{"formula": "pseudowollastonite-type strontium germanate", "expt.": "band gap 5.2 eV (optical transmission)", "xc": "hybrid DFT (HSE06)", "calculated energy band gap [eV]": 5.31}
{"formula": "InSc₃S₆", "sg": "C2/c", "xc": "hybrid DFT (HSE06)", "calculated energy band gap [eV]": 2.21}
{"formula": "TiTa6Mo5", "sg": "Cmmm", "xc": "r2SCAN+rVV10", "calculated energy band gap [eV]": 0.00}
{"formula": "β-molybdenum disilicide", "sg": "P6₂22", "xc": "G0W0 with spin-orbit coupling", "calculated energy band gap [eV]": 0.21}
{"formula": "Ruddlesden-Popper ZrBa₂O₄", "sg": "I4/mmm", "xc": "DD-RSH-CAM with spin-orbit coupling", "calculated energy band gap [eV]": 5.93}
{"formula": "InGeSe", "sg": "R3̄m", "xc": "G0W0 with spin-orbit coupling", "calculated energy band gap [eV]": 0.78}
{"formula": "AlMg₂AsN₄", "sg": "Pmn2₁", "xc": "DFT (r2SCAN)", "calculated energy band gap [eV]": 3.10}
{"formula": "Pb₃Mg₃TeO₁₄P₂", "sg": "P321", "expt.": "band gap 4.96 eV (trigonal)", "xc": "r2SCANh", "calculated energy band gap [eV]": 4.65}
{"formula": "Cs3Cr2Br9", "sg": "P63/mmc", "xc": "DFT (r2SCAN)", "calculated energy band gap [eV]": 2.26}
{"formula": "tetragonal lead titanate", "xc": "hybrid DFT (HSE06)", "calculated energy band gap [eV]": 3.06}
{"formula": "CuYSrTe₃", "sg": "Cmcm", "xc": "hybrid DFT (HSE06)", "calculated energy band gap [eV]": 1.22}
{"formula": "ZnCdGe₂P₄", "sg": "P2₁2₁2", "xc": "hybrid DFT (HSE06)", "calculated energy band gap [eV]": 1.97}